Computed values

| compound | space group | case | lab value | theory | remark | result |
|---|---|---|---|---|---|---|
| tetragonal ordered LiI0.5Br0.5 | P4/mmm | - | - | LAK | doubtful | directionally averaged hole effective mass (harmonic mean) 1.010 m_e |
| orthorhombic ScPb2NbO6 | Pmm2 | - | ScPb2NbO6 (alloy, Pm-3m): band gap 3.2 eV (optical absorption edge) | HSE06 | - | calculated Eg (direct) 3.489 eV |
| MgZnO2 | P-4m2 | +5.4% shear strain between [100] and [001] | - | rigid-ion Morse (force field) | - | total energy per atom referenced to zero strain 6.789 meV/atom; shearing stress (τ) 3.398 GPa |
| trigonal Mo2Sn2S7Se | P3m1 | - | - | PBE+D3(BJ) | - | density 5.131 g/cm3; average nearest-neighbor distance ⟨dNN⟩ 2.514 angstrom; unit-cell edge length a 3.373 angstrom; average Sn-site bond length (6 nearest neighbors) 2.584 angstrom |
| Bi2S3 | - | 2D sheet | - | PBE | - | formation enthalpy -0.4 eV per atom |
| tetragonal PbCoF4 | I4/mcm | - | - | PBE+U | - | magnetic moment 0.5 μB/atom |
| rhombohedral CaLa2HfZn4 | R-3m | +1% axial strain in the [0001] direction | - | PBE | - | average volume per atom 24 A^3/atom |
| MnNi2Sb | P4/mmm | P4/mmm order with 33% unlike pairs | - | LDA | - | density of electronic states g(E) within roughly 0.4 eV on either side of the Fermi level 0.672 states/eV per atom; electron spin polarization in an energy window around EF 7.26 %; largest on-site spin moment 3.137 μB; energy relative to the Fm-3m ordering 129.7 meV/atom |
| cubic Li2O | Pn-3m | - | - | PW91 | - | calculated Eg (direct) 3.263 eV |
| C14 Laves phase TiFe2 | - | (11-20) biaxial strain, ε = -1% | unstrained TiFe2 (P63/mmc): volume 12.89 Å³/atom (diffraction) | MACE-MPA-0 (machine-learned potential) | - | average volume per atom 13 A^3/atom |
| tetragonal YInN2 | P4/mmm | - | - | PBEsol | - | formation enthalpy -0.9 eV per atom |
| MgCu2SnTe4 | I-4 | -1.5% uniaxial strain along [001], other dimensions held | - | PBEsol | - | total energy per atom referenced to zero strain 1.480 meV/atom; tension-positive uniaxial stress -0.971 GPa |
| h-BN | P63/mmc | +1.6% uniaxial strain along [11-20] | - | rev-vdW-DF2 | - | total energy per atom referenced to zero strain 5.722 meV/atom; tension-positive uniaxial stress 12.92 GPa |
| 2H β-GaSe | - | P = 1 GPa | GaSe (hexagonal layered (beta), P63/mmc) at ambient pressure: highest zone-centre phonon 306.4 cm⁻¹ (single crystal, Raman scattering) | LDA | without LO-TO splitting | ω_max(Γ) 322 1/cm |
| B2 RuAl | - | (001) biaxial strain, ε = +1.2% | unstrained RuAl (Pm-3m): volume 13.39 Å³/atom (diffraction) | r2SCAN | - | average volume per atom 14 A^3/atom |
| trigonal Mg2SiO4 | P-3m1 | P-3m1 starting geometry | Mg2SiO4 (Pnma): volume 10.34 Å³/atom (diffraction) | r2SCAN | - | average volume per atom 10 A^3/atom |
| monoclinic ZnC2Se2 | Pc | P = 6 GPa | - | LDA+U | - | average volume per atom 13 A^3/atom |
| trigonal Sn3GeSi2 | P3m1 | (10-10) biaxial strain, ε = +0.5% | - | PBE | - | average volume per atom 29 A^3/atom |
| rhombohedral GaAl3P3As | R3m | +1.2% axial strain in the [0001] direction | - | LDA | - | average volume per atom 21 A^3/atom |
| InGa2AlO6 | Cm | - | - | PBE | doubtful | directionally averaged hole effective mass (harmonic mean) 4.308 m_e |
| tetragonal CoFeN2 | P-4m2 | - | - | PBEsol | - | lowest ω_opt(Γ) (< 0 if imaginary) 125.9 1/cm |
| rhombohedral CuZnSn2O6 | R3 | P = 4 GPa | - | HSE06 | - | magnetic moment 0.1 μB/atom |
| tetragonal Bi2TiCrO8 | I-4 | - | - | PBE | doubtful | density 6.755 g/cm3; average nearest-neighbor distance ⟨dNN⟩ 1.872 angstrom; unit-cell edge length a 5.220 angstrom; lattice parameter c 11.65 angstrom; average Cr-site bond length (4 nearest neighbors) 1.670 angstrom |
| Sn3Si2C3 | P3m1 | - | - | rev-vdW-DF2 | - | formation enthalpy 0.3 eV per atom |
| cubic SrSnO3 | Pm-3m | P = 10 GPa | SrSnO3 (Pnma) at ambient pressure: band gap 3.93 eV | HSE06@PBE | - | calculated band-gap energy 4.0 eV |
| monoclinic CdZrTa2O8 | Cm | - | - | SevenNet-0+D3(BJ) (machine-learned potential) | without LO-TO splitting | ω_max(Γ) 915 1/cm |
| tetragonal TiSiO4 | I-4 | - | - | PW91 | doubtful | electron band mass 3.86 m_e |
| dolomite (CaMgC2O6) | - | - | refractive index 1.62 (dolomite, single average value for birefringent mineral powder), size of the birefringence 0.176 (dolomite, at 589 nm) | PBEsol | - | lowest ω_opt(Γ) (< 0 if imaginary) 150.4 1/cm; average high-frequency dielectric constant 2.808; direction-averaged n(0) 1.676; optical anisotropy Δn (ne − no) -0.190 |
| trigonal ordered Si1.5Ge0.5C | P3m1 | - | - | PBEsol | - | average volume per atom 13 A^3/atom |
| rock-salt BaS | Fm-3m | +2% [001] uniaxial strain, lateral dimensions fixed | unstrained BaS (NaCl structure, Fm-3m): smallest direct gap 3.94 eV (2 K, at X) | PW91 | - | calculated Eg (direct) 2.276 eV |
| tetragonal ordered In0.6Al0.4P | I-4m2 | (001) biaxial strain, ε = -2% | - | PET-OMat-S (machine-learned potential) | - | total energy per atom referenced to zero strain 6.239 meV/atom; ⟨σ∥⟩ (tension positive) -2.108 GPa |
| Sn | Fd-3m | at 8 GPa | Sn (diamond cubic (alpha), Fd-3m) at ambient pressure: bulk modulus 43 GPa | PBE | - | compression modulus 72 GPa |